Computed values

We ran PBEsol on AgInSn (space group P4mm) (at 4 GPa) and found that its calculated bandgap is 0.00 eV. We ran r²SCAN on La4PtCu2Pd (space group Pmm2) and found that its formation energy is -0.61 eV per atom. When monoclinic Ca2Ni2GaSn3 (space group Cm, No. 8) (at p = 0.5 GPa) is calculated with HSE06, the average DOS within approximately ±0.2 eV of the Fermi level is 0.298 states/eV per atom. When SrCaNI (space group R-3m) is calculated with DD-PBE0, the calculated bandgap is 3.30 eV. When cubic Pt7Pb (space group Fm-3m, No. 225) is calculated with r²SCAN, the mass per unit volume is 20.11 g/cc, the mean nearest-neighbour (NN) spacing is 2.842 Å, the length of lattice vector a is 8.039 Å and the average distance from the Pb site to its 12 nearest neighbors is 2.842 Å. We ran HSEsol on tetragonal Ti4NiAg (space group P4/mmm, No. 123) (under biaxial strain of -1% in the (110) plane) and found that its calculated bandgap is 0.00 eV. We ran MS1 on InGaTeS5 (space group P1) and found that its electron effective mass is 0.93 m₀. When rhombohedral AlSb (aluminum antimonide) (space group R-3m, No. 166) (at p = 6 GPa) is calculated with LDA, the average DOS within approximately ±0.2 eV of the Fermi level is 0.478 states/eV per atom and the Fermi-surface average of vF is 14.44 10⁵ m/s. When Ba2UCu2S5 (space group C2/m) is calculated with PBEsol, the highest spin moment of any atom is 1.739 Bohr magnetons. We ran LDA on Ti4NbMo5 (space group P4/mmm) and found that its average DOS within approximately ±0.2 eV of the Fermi level is 1.484 states/eV per atom. We ran r²SCAN on monoclinic C4H7I2NTe2 (space group Cc, No. 9) (uniaxially strained by +3.6% along [001], zero transverse strain) and found that its hole effective mass (harmonic mean over directions) is 2.961 m₀, its strain-induced change in total energy is 0.802 meV per atom and its uniaxial stress (tension positive) is 0.386 GPa. When tetragonal ordered Ga0.5Sc0.5BN2 (space group I-4m2, No. 119) is calculated with optB88-vdW (remark: doubtful: the gap is so narrow that the bands may be inverted), the hole effective mass (harmonic mean over directions) is 0.592 m₀. We ran r²SCAN on NiFe (space group P42/mmc) (started as P42/mmc) and found that its formation energy is -0.09 eV per atom. When Ga2BN3 (space group Imm2) (at 2.5 GPa) is calculated with r²SCAN, the hole effective mass (harmonic mean over directions) is 0.487 m₀. We ran r²SCAN on monoclinic Y5Ge2O12 (space group C2/m, No. 12) and found that its average DOS within approximately ±0.4 eV of the Fermi level is 0.642 states/eV per atom. When trigonal TiSnTaTe6 (space group P3m1, No. 156) is calculated with rVV10, the calculated bandgap is 0.00 eV. When tetragonal ScFe2Ga4 (space group I4/mmm, No. 139) (at p = 8 GPa) is calculated with SCAN+rVV10, the net magnetic moment μ is 0.61 Bohr magnetons per atom. When Al (space group Fm-3m) (+3.38% shear strain between [001] and [110]) is calculated with HSE06, the average DOS within approximately ±0.2 eV of the Fermi level is 0.339 states/eV per atom and the Fermi-surface average of vF is 16.16 10⁵ m/s. When NpBr3 (space group P63/m) (+2.4% biaxial strain in the (0001) plane) is calculated with CHGNet 0.3.0 (machine-learned potential) (remark: doubtful: it relaxed to a cell whose proportions differ from the given one's by over 8%), the strain-induced change in total energy is 1.259 meV per atom and the mean in-plane stress (negative in compression) is 0.193 GPa. We ran r2SCAN+rVV10 on monoclinic CrMn2I6 (space group C2/m, No. 12) (under biaxial strain of +1% in the (001) plane) and found that its highest spin moment of any atom is 4.486 Bohr magnetons, its strain-induced change in total energy is 1.260 meV per atom and its mean in-plane stress (negative in compression) is 0.621 GPa. We ran AM05 on MnRu4Pb3 (space group I4/mmm) (+1.6% biaxial strain in the (001) plane) and found that its net magnetic moment μ is 0.00 Bohr magnetons per atom. When Y3Ni2Au3 (space group P-62m) is calculated with r²SCAN, the volume is 19.9 A^3/atom. We ran PBEsol on elpasolite Cs2ScAgBr6 and found that its calculated bandgap is 2.72 eV. When tetragonal Fe2CoNi9 (space group P4/mmm, No. 123) is calculated with SCAN+rVV10, the average DOS within approximately ±0.4 eV of the Fermi level is 0.720 states/eV per atom, the degree of spin polarisation around EF is -61.14 % and the highest spin moment of any atom is 3.141 Bohr magnetons. We ran MACE-MPA-0 (machine-learned potential) on trigonal Cu2Ag7 (space group P-31m, No. 162) (at p = 3 GPa) and found that its volume is 16.3 A^3/atom. When monoclinic C16H8Br2As2O2 (space group P2_1/c, No. 14) is calculated with HISS (remark: doubtful: the cells may differ in a second way, such as a distortion that only some of them made, so their differences needn't come from the stated change), the calculated direct gap Eg,dir is 1.320 eV and the hole effective mass (harmonic mean over directions) is 0.577 m₀. When tetragonal Nb2Ge (space group I4/mmm, No. 139) is calculated with PBEsol, the bulk modulus is 185 GPa. When C12H16Cl2AgN4O8 (space group P-1) is calculated with r2SCAN+D3(BJ), the lowest optical-branch frequency at the BZ center (negative for an imaginary mode) is 42.55 cm^-1. We ran r²SCAN on monoclinic Ag2CdSiS2Se2 (space group C2, No. 5) (under biaxial strain of -1.6% in the (001) plane) and found that its hole effective mass (harmonic mean over directions) is 0.995 m₀, its median ħω of optical transitions is 5.490 eV, its strain-induced change in total energy is 2.383 meV per atom and its mean in-plane stress (negative in compression) is -0.950 GPa. When orthorhombic C2N2S2Se (space group Pnma, No. 62) (at p = 1 GPa) is calculated with PET-MAD-S 1.6+D3(BJ) (machine-learned potential), the volume is 17.9 A^3/atom. In the lab, C2N2S2Se (Pnma) at ambient pressure shows a volume of 20.39 Å³/atom (diffraction). When triclinic Ba2Se3 (space group P-1, No. 2) is calculated with rMS-RPBEl, the calculated direct gap Eg,dir is 1.729 eV. We ran PBEsol on cubic ordered RbMg0.5Hg0.5F3 (space group Fm-3m, No. 225) and found that its νH is 0.338, its polycrystalline longitudinal elastic wave velocity vl is 4.196 km/s, its vt (polycrystal) is 2.076 km/s and its θD^el is 276.8 K.